crystal  space group  functional  remark  result  measured
Sn2CN4  Aea2, no. 41  optB88-vdW  doubtful  harmonic mean of the directional hole effective masses 2.210 mₑ  -
YRhNi2  C2/m, no. 12  HSE06  doubtful: it relaxed to a cell whose proportions differ from the given one's by over 8%  average DOS within approximately ±0.4 eV of the Fermi level 0.232 states/eV per atom; spin polarization P close to the Fermi level -20.56 %; highest spin moment of any atom 0.800 μ_B  -
δ-AuSn  P63/mmc, no. 194  GAM  -  volume 25.9 Å3/atom  volume = 22.35 Å³/atom (diffraction)
InVO4  F-43m, no. 216  PET-OMat-S+D3(BJ) (machine-learned potential)  without LO-TO splitting  highest phonon wavenumber at q = 0 (without LO–TO splitting) 963 cm-1  InVO4 (Cmcm): highest zone-centre phonon = 918 cm⁻¹ (Raman)